According to r²SCAN, PbWO3 in Pm-3m has a N(E) within ~0.4 eV of EF of 0.408 states/eV per atom and an ω_max(Γ) of the simulation cell of 680.6 cm⁻¹.

At the r²SCAN level, CuBC4N4 in P-43m (-2.4% biaxial strain in the (001) plane) shows a frequency of the lowest Γ-point optical mode (negative values denote imaginary frequencies) of 77.71 cm⁻¹, a mean electronic dielectric constant ε∞ of 3.141, a mean long-wavelength refractive index of 1.772 and a Δn (ne − no) of 0.048.

At the B1WC level, CaC2 in P4_2/mnm shows a calculated electronic band gap of 3.09 eV.

At the TM level, ordered Hf0.5Zr0.5Pd2 in F-43m shows a N(E) within ~0.2 eV of EF of 0.928 states/eV per atom.

According to r2SCAN+rVV10, Sr2CoZnO2Se2 in P3m1 (remark: not the ground state) has a magnetization M of 0.38 μB/atom.

According to SevenNet-0 (machine-learned potential), BaSrZnWO6 in F-43m has an average volume per atom of 13.6 Å³/atom.

At the SevenNet-0 (machine-learned potential) level, Pb2H2O2ClBr in P3m1 (remark: without LO-TO splitting) shows a highest Γ-point phonon frequency of 3585 cm⁻¹.

According to GGA-PBEsol, SnPbGe3Si3 in Pm (+1.6% biaxial strain in the (001) plane) has a frequency of the lowest Γ-point optical mode (negative values denote imaginary frequencies) of 38.59 cm⁻¹.

According to r²SCAN, Sc2HfInC in P4/mmm (+0.5% uniaxial strain along [110]) has a calculated electronic band gap of 0.00 eV.

According to LDA, VTaGe4 in C2/m has a N(E) within ~0.2 eV of EF of 0.351 states/eV per atom.

At the Stillinger-Weber (force field) level, Cd6ZnSe7 in R3m shows a bulk modulus of 55 GPa.

According to GGA-PBEsol, MgWO4 in I4_1/a has an average volume per atom of 10.8 Å³/atom. In the lab, MgWO4 (P2/c) shows a volume of 10.98 Å³/atom (diffraction).

According to r²SCAN, MgAu2ZnIn in P3m1 has an average volume per atom of 19.5 Å³/atom.

At the PBEsol+U level, Mg2ZrO4 in C2/m shows an average volume per atom of 13.1 Å³/atom.

According to r2SCAN+rVV10, SnTiS2Se2 in P3m1 (at 6 GPa) (remark: without LO-TO splitting) has a highest Γ-point phonon frequency of 372 cm⁻¹.

At the GGA-PBEsol level, Ge3C in C2/m shows a calculated electronic band gap of 0.00 eV.

According to HSE, NaTiFeBiO6 in R3 has a magnetization M of 0.40 μB/atom.

At the PET-OMat-S (machine-learned potential) level, LaCo2GeSi in I4mm shows a frequency of the lowest Γ-point optical mode (negative values denote imaginary frequencies) of 134.8 cm⁻¹.

According to GGA-PBEsol, L10 CoPt in P4/mmm (-2.4% uniaxial strain along [110]) (remark: without LO-TO splitting) has a highest Γ-point phonon frequency of 227 cm⁻¹.

According to HSE06+D3(BJ), I4Br3F in Imm2 (remark: doubtful) has a hole eff. mass (directional harmonic avg.) of 2.352 m_0.

At the r²SCAN level, Ti2HgI2Br2 in C2/m shows a cell length a of 19.14 Å, a unit-cell edge length b of 3.598 Å, a unit-cell parameter c of 6.352 Å, a theoretical density of 5.423 g/cc, a mean nearest-neighbour (NN) spacing of 2.826 Å and a lattice angle β of the conventional cell of 96.45 degrees.

According to PET-OMat-S (machine-learned potential), YNi2GeAs in I4mm (remark: without LO-TO splitting) has a highest Γ-point phonon frequency of 256 cm⁻¹.

According to rigid-ion Morse (force field), Gd2Si2O7 in C2/m (at 10 GPa) has an average volume per atom of 12.6 Å³/atom. Experimentally, Gd2Si2O7 (P-1) at ambient pressure has a volume of 12.29 Å³/atom (diffraction).

According to r2SCAN+D3(BJ), Sr2LaTaO6 in C2/m has a static dielectric constant ε0 of 47.8. Measurements on Sr(La0.5Ta0.5)O3 (alloy, P21/c) find a static permittivity of 27.1 (ceramic, at 8.4 GHz).